Simulation summary

MACE-MPA-0 (machine-learned potential) predicts that NaI in Fm3̄m, #225 (remark: without LO-TO splitting) has a highest phonon wavenumber at q = 0 (without LO–TO splitting) of 99 1/cm. Experiment gives NaI (Fm-3m) a highest zone-centre phonon of 115 cm⁻¹ (film, far-infrared transmission).
PET-OMat-S+D3(BJ) (machine-learned potential) gives ordered Ga₀.₈Al₀.₂N in Cm, #8 (remark: without LO-TO splitting) a highest phonon wavenumber at q = 0 (without LO–TO splitting) of 719 1/cm.
PET-OMat-S (machine-learned potential) gives Mn₂PdNi₅ in Pmmm, #47 (remark: without LO-TO splitting) a highest phonon wavenumber at q = 0 (without LO–TO splitting) of 274 1/cm.
MACE-MPA-0 (machine-learned potential) predicts that a 2D sheet of HfTe₂ (remark: without LO-TO splitting) has a highest phonon wavenumber at q = 0 (without LO–TO splitting) of 176 1/cm.
PBEsol gives trigonal Te in P3₁21, #152 ((0001) in-plane biaxial strain of -0.5%) (remark: without LO-TO splitting) a highest phonon wavenumber at q = 0 (without LO–TO splitting) of 125 1/cm. In the lab, unstrained Te (P3221) shows a highest zone-centre phonon of 142 cm⁻¹ (Raman).
PET-OMat-S (machine-learned potential) predicts that LaLi₂In in Fm3̄m, #225 (remark: without LO-TO splitting) has a highest phonon wavenumber at q = 0 (without LO–TO splitting) of 310 1/cm.
PBE gives InGa₃Al₂N₆ in P4̄m2, #115 ((001) in-plane biaxial strain of -1.5%) (remark: without LO-TO splitting) a highest phonon wavenumber at q = 0 (without LO–TO splitting) of 772 1/cm.
Stillinger-Weber (force field) gives ordered ZnS₀.₆Te₀.₄ in R3m, #160 (remark: without LO-TO splitting) a highest phonon wavenumber at q = 0 (without LO–TO splitting) of 442 1/cm.
PET-OMat-S (machine-learned potential) gives VPdSi in P6̄2m, #189 (remark: not the ground state; without LO-TO splitting) a highest phonon wavenumber at q = 0 (without LO–TO splitting) of 380 1/cm.
LDA gives 3R-MoS2 in R3m (+2.25% biaxial strain in the (0001) plane) (remark: without LO-TO splitting) a highest phonon wavenumber at q = 0 (without LO–TO splitting) of 459 1/cm. In experiments on unstrained MoS2 (P63/mmc), the highest zone-centre phonon is 470 cm⁻¹ (300 K, infrared reflectivity).
PBE predicts that BaSrO2 in P4/mmm (remark: without LO-TO splitting) has a highest phonon wavenumber at q = 0 (without LO–TO splitting) of 281 1/cm.
PET-OMAD-S (machine-learned potential) predicts that ordered CsPbCl₁.₅Br₁.₅ in P4̄m2, #115 (remark: without LO-TO splitting) has a highest phonon wavenumber at q = 0 (without LO–TO splitting) of 214 1/cm.